Simulation summary

DFT (r2SCAN) predicts that C-type Lu$_{2}$O$_{3}$ has a K$_{0}$ of 163 GPa. Experimentally, it has a bulk modulus of 144 GPa (powder, equation of state).
r2SCAN+rVV10 predicts that SnGeTe$_{2}$ (Pm) has a K$_{0}$ of 35 GPa.
DFT (r2SCAN) gives theta-TaN (P-6m2) a K$_{0}$ of 361 GPa. When it is measured, the bulk modulus is 369 GPa (powder, synchrotron XRD in a diamond anvil cell to 41 GPa).
r2SCAN+rVV10 predicts that Na$_{9}$RhSi$_{6}$O$_{18}$ (R3) has a K$_{0}$ of 91 GPa.
DFT (r2SCAN) predicts that SrMg$_{5}$ (P6/mmm) has a K$_{0}$ of 31 GPa.
DFT (r2SCAN) gives Sr3LaTi4N8 (Cmm2) a K$_{0}$ of 135 GPa.
r2SCAN+rVV10 gives KBe4AlAsP3 (Imm2) a K$_{0}$ of 59 GPa.
DFT (r2SCAN) predicts that Y$_{2}$VO$_{5}$ (Pnma) has a K$_{0}$ of 142 GPa.